Simulation summary

δ-Al3Ni2 in P-3m1, +0.75% shear strain between [1-100] and [0001]; r2SCAN; ⟨dNN⟩ 2.418 angstrom; d_min(Ni–first shell) 2.416 angstrom; maximum distance from Ni to its first-shell neighbors 2.717 angstrom
γ''-NbNi3 in I4/mmm, +2% uniaxial strain along [001]; r2SCAN; atomic volume 12.1 Å3/atom [measured: unstrained NbNi3 (I4/mmm): volume = 12.14 Å³/atom (diffraction)]
ScIn2SiS2 in C2/c, at 4 GPa; PBEsol; D(E) averaged from about 0.4 eV below to about 0.4 eV above EF 0.310 states/eV per atom
hexagonal Pt₂Ge in P6₃/mmc, No. 194; RPA@r2SCAN; enthalpy of formation -0.21 eV per atom
SrHOCl in P3m1; SevenNet-l3i5 (machine-learned potential); atomic volume 19.3 Å3/atom
Al8As3Sb5 in R3m, at 2 GPa; PBEsol; atomic volume 26.0 Å3/atom
rhombohedral SrPb₃ in R3̄m, No. 166; PBEsol; D(E) averaged from about 0.4 eV below to about 0.4 eV above EF 0.502 states/eV per atom
CdSnP₂ chalcopyrite, under biaxial strain of -2% in the (100) plane; r2SCAN; directional harmonic mean hole mass ⟨1/mh*⟩⁻¹ 0.159 m_e; strain-induced change in total energy 5.991 meV per atom; mean in-plane stress (negative in compression) -1.843 GPa
orthorhombic Cd₃Hg₂S₅ in Imm2, No. 44; HSE06; calculated bandgap 1.30 eV
monoclinic HfTi₂PdNi₃P₄ in Pm, No. 6, under biaxial strain of -1% in the (001) plane; SCAN; D(E) averaged from about 0.4 eV below to about 0.4 eV above EF 0.328 states/eV per atom
rhombohedral NiCo₂HfO₆ in R3, No. 146; HISS; electron effective mass 1.27 m_e
orthorhombic LaTaO₄ in Pbca, No. 61, under biaxial strain of -1.2% in the (001) plane; HSE06; lattice parameter a 7.439 angstrom; b-axis length 7.803 angstrom; unit-cell parameter c 11.30 angstrom; density 7.774 g/cm3; ⟨dNN⟩ 2.034 angstrom; d_min(Ta–first shell) 1.920 angstrom [measured: LaTaO4 (Pbca): a = 7.464, b = 7.829, c = 11.218 Å (diffraction, on the paper's own axes)]
tetragonal SrPbSn₂O₆ in I4̄2m, No. 121, under biaxial strain of +3% in the (100) plane; PET-MAD-S 1.6 (machine-learned potential); atomic volume 13.8 Å3/atom
LiIO3 in P63, +1% uniaxial strain along [0001]; LDA; calculated bandgap 2.62 eV [measured: unstrained LiIO3 (P63): band gap = 4.0 eV (room-temperature experimental gap)]
monoclinic Zn₄SeSTe₂ in C2, No. 5; r2SCANh; calculated bandgap 2.37 eV
tetragonal K₂ZnCl₂Br₂ in I4/mmm, No. 139; vdW-DF-cx; electron effective mass 0.48 m_e